[r2SCAN] Y2NS (R3m): λ at the reflectance dip = 440 nm, R at the reflectance dip = 16 %
[r2SCAN] Cu3Au-type Ag3Au: closest Ag–Ag contact distance = 2.90 Å, dNN(Ag–Au) = 2.90 Å
[r2SCAN] NaBi3O2(PO4)2 (P1): EFG tensor eigenvalue Vzz for Na = -1.56 ×10²¹ V/m², Na quadrupolar asymmetry parameter ηQ = 0.85, magnitude of the Na quadrupole coupling constant = 3.91 MHz, highest-frequency Na NQR line = 2.18 MHz
[r2SCAN] lanthanum phosphate (P2_1/c): formation energy = -3.30 eV/atom [expt.: formation enthalpy -1994 kJ/mol (powder, 298 K, oxide melt solution calorimetry)]
[r2SCAN] NiRh4Zn2Sn (P4/mmm): interband part of Im ε(ω) at a photon energy of 0.5 eV = 34, interband part of Im ε(ω) at a photon energy of 0.75 eV = 40, interband part of Im ε(ω) at a photon energy of 1 eV = 40, interband part of Im ε(ω) at a photon energy of 1.25 eV = 34, interband part of Im ε(ω) at a photon energy of 1.5 eV = 29, interband part of Im ε(ω) at a photon energy of 2 eV = 24
[r²SCAN+rVV10] RbAuI2Br6 (P-1): EFG tensor eigenvalue Vzz for Rb = 3.04 ×10²¹ V/m², Rb quadrupolar asymmetry parameter ηQ = 0.92, magnitude of the Rb quadrupole coupling constant = 9.80 MHz, highest-frequency Rb NQR line = 5.55 MHz, EFG tensor eigenvalue Vzz for I = 167 ×10²¹ V/m², I quadrupolar asymmetry parameter ηQ = 0.04
[r2SCAN] Sr3Al5 (P6_3/mmc): real relative permittivity (n² − k²) at 633 nm = -0.49, optical dielectric constant (imaginary part, 633 nm) = 22
[r²SCAN+rVV10] CsEuHgSe3 (Cmcm): magnitude of the Eu spin magnetic moment with spin-orbit coupling = 6.42 μ_B
[r²SCAN+rVV10] low-temperature germanium disulfide (Fdd2): bulk modulus divided by modulus of rigidity = 1.57, longitudinal elastic wave velocity (vl) = 3.76 km s⁻¹, shear wave velocity = 2.20 km s⁻¹, vm = 2.44 km s⁻¹, T_Debye = 248 K, theoretical minimum κL = 0.53 W/m-K [expt.: GeS2 (amorphous): Debye temperature 170 K (low-temperature limit)]
[r²SCAN+rVV10] AuSb3 (Cmmm): real relative permittivity (n² − k²) at 633 nm = -39, optical dielectric constant (imaginary part, 633 nm) = 15
[r2SCAN] HfFe3B2 (P6/mmm): density of states at the Fermi level = 0.46 per eV per atom
[r2SCAN] CaCo2GeP (I4mm): elastic constant C11 = 220 GPa, elastic constant C12 = 37.5 GPa, elastic constant C13 = 64.3 GPa, elastic constant C33 = 136 GPa, elastic constant C44 = 84.9 GPa, elastic constant C66 = 84.0 GPa
[r2SCAN] Sc2Pd4GaAl (P4/mmm): elastic constant C11 = 206 GPa, elastic constant C12 = 95.2 GPa, elastic constant C13 = 125 GPa, elastic constant C33 = 176 GPa, elastic constant C44 = 54.9 GPa, elastic constant C66 = 26.1 GPa
[r2SCAN] barium zinc pyrovanadate (P2_1/c): elastic constant C46 = -2.2 GPa
[HSE06] C3H12F3N (Pnma): calculated min. direct gap = 9.49 eV, calculated band gap with SOC = 9.46 eV
[r2SCAN] RbCdBe2F8 (C2/m): volume = 12.9 Å3/atom